Computed values

3R-silver indium oxide by HSE06 => calculated Eg 1.64 eV [experiment: band gap = 2.0 eV]
OSeTi in P31, trigonal by r2SCAN => calculated Eg 1.63 eV
ZrTiGe2O8 in I-4 by TM (remark: doubtful) => hole conductivity effective mass (directional harmonic mean) 1.619 m₀
Cu2MgTe4Ti in I-4, tetragonal by HSE06 => calculated minimum direct energy gap 1.871 eV
RuScZn5 in P4/mmm, tetragonal, (001) biaxial strain, ε = -2.4% by MS-PBEl => electronic DOS in a window of about ±0.2 eV centered on the Fermi energy 0.555 states/eV per atom
Al2LaO6Sc in P-3m1, trigonal, uniaxial strain ∥ [11-20]: +1.5%, transverse dimensions constant by WC => calculated minimum direct energy gap 3.758 eV
ordered Ge0.5Si3.5C in R3m, rhombohedral by SevenNet-0 (machine-learned potential) => G_Hill 43.81 GPa, Young's modulus (Voigt–Reuss–Hill average) 115.1 GPa, elastic constant C11 138.7 GPa, elastic constant C12 59.78 GPa, elastic constant C13 85.26 GPa, elastic constant C33 228.2 GPa
ScZrP2 in R-3m by PBEsol => volume 18.0 Å³/atom
Ca2O3Zn in P-3m1, trigonal by PBEsol => static εr 21.8
O (oxygen) in P42/mnm, tetragonal, P = 8 GPa by HSE06+D3 => volume 12.0 Å³/atom
Mg3RhO6 in R-3 by vdW-DF-cx (remark: doubtful: a missing or small moment may come from starting with too little spin, or none) => electronic DOS in a window of about ±0.4 eV centered on the Fermi energy 0.641 states/eV per atom
TaNbRu2Cu4 in Pmm2 by MACE-MPA-0 (machine-learned potential) => frequency of the lowest Γ-point optical mode (negative values denote imaginary frequencies) 90.77 cm^-1
CdHg2Te3 in F222, orthorhombic by PBEsol => electronic DOS in a window of about ±0.2 eV centered on the Fermi energy 0.373 states/eV per atom
Ru4NiCu5 in P3m1 by MACE-MPA-0 (machine-learned potential) => compression modulus 189 GPa
LaPd4Zn in F-43m by SevenNet-0 (machine-learned potential) => Debye temperature (elastic) 161.1 K
Co2CrCuO4 in C2/m, monoclinic, (001) biaxial strain, ε = +1.6% by PET-OMat-S (machine-learned potential) => energy relative to the unstrained structure 4.832 meV per atom, average in-plane normal stress (+ tensile, − compressive) 4.712 GPa
PdSeTe in Pmn21, orthorhombic by SCAN+rVV10 => E_f -0.31 eV/atom
Co4GaNi3 in I4/mmm, tetragonal, (001) biaxial strain, ε = +1% by PBEsol+DMFT => calculated Eg 0.00 eV
HfS3Se5Zr3 in Cm, monoclinic by HSE06+D3 => calculated Eg 1.13 eV
Ti2Cu3Ni in Cmmm, on the lattice of Ti2Cu3Al by optB88-vdW => electronic DOS in a window of about ±0.2 eV centered on the Fermi energy 0.972 states/eV per atom, spin polarization around the Fermi energy 18.97 %, largest on-site spin moment 0.575 μB
CrCuPt6 in P4/mmm, tetragonal, P4/mmm ordering, 67% unlike pairs by PBEsol => ρ 18.76 g cm⁻³, average nearest-neighbour interatomic distance 2.710 angstrom
Cd2HgSe5Zn2 in R3m, rhombohedral, keeping the Mg2HgZn2Se5 lattice by PBEsol => calculated minimum direct energy gap 0.182 eV
Ge4SSeSn4Te6 in Pm, monoclinic, (001) biaxial strain, ε = -1% by LDA => calculated minimum direct energy gap 0.447 eV
Co2MgPb in P4/mmm, tetragonal, keeping the MgCo2Sn lattice by MACE-MPA-0 (machine-learned potential) => elastic constant C44 92.38 GPa, Poisson's ratio (Voigt–Reuss–Hill average) 0.318, vL (polycrystal) 4.962 km s⁻¹, shear sound speed (polycrystalline) 2.564 km s⁻¹, Debye temperature (elastic) 353.0 K
AsO8Sc2V in Amm2, orthorhombic, (001) biaxial strain, ε = +2.25% by r2SCAN => volume 13.2 Å³/atom
ordered Mg0.5Hg0.5S in Cm, monoclinic by r2SCAN => E_f -0.92 eV/atom
ordered MgSe0.5S0.5 in Pmc21, orthorhombic by AM05 => CBM effective mass 0.23 m₀
AuCu in Pm-3m, cubic by SG4 => volume 14.2 Å³/atom [experiment: AuCu (P4/mmm): volume = 14.39 Å³/atom (diffraction)]
S2SeTe3Zr3 in R3, rhombohedral by LDA => electronic DOS in a window of about ±0.2 eV centered on the Fermi energy 0.216 states/eV per atom
Al2GaLuN4 in Cmmm, orthorhombic by PBEsol => frequency of the lowest Γ-point optical mode (negative values denote imaginary frequencies) 128.7 cm^-1
ordered In0.75Ga0.25As in I4/mmm, tetragonal by PET-OMat-S (machine-learned potential) => volume 22.9 Å³/atom
Cd2GeN4Si in I-42m, tetragonal by PET-OMat-S (machine-learned potential) (remark: without LO-TO splitting) => ω_max(Γ) 722 cm^-1